## HfSiC2, film, in (11-20) orientation,, around 10 Å in thickness, indices relative to the ordered structure's axes
DFT-r2SCAN results
IP: 3.79 eV

## trigonal CdMgTe2 (space group P3m1, No. 156), (11-20) face, 4.6 Å thick layer
PBE+D4 results
IP: 5.77 eV

## 4H-SnSe2 (space group P63mc, No. 186), 2D slab, 3 monolayers
r2SCAN+D3(BJ) results
remark: doubtful
IP: 6.19 eV

## WMoS4, sheet
DFT-PBE results
IP: 5.85 eV

## zinc-blende GaAs (space group F-43m), (110) surface, 10.0 Å film
DFT (LDA) results
IP: 5.06 eV
experimental value: ionisation energy 5.56 eV ((110) face)

## 2H-WS2 (space group P63/mmc, No. 194), 2D slab, 3 monolayers
vdW-DF2 results
IP: 5.63 eV
experimental value: WS2 (R3m): ionisation energy 5.74 eV (film, 1 layer)

## cubic SnRb2Br6, (111) face, 12.7 Å thick layer
DFT-HSE06 results
IP: 7.26 eV

## CsCl-type RbCl, (110) face, 11.0 Å thick layer
PBEsol+D3 results
IP: 5.12 eV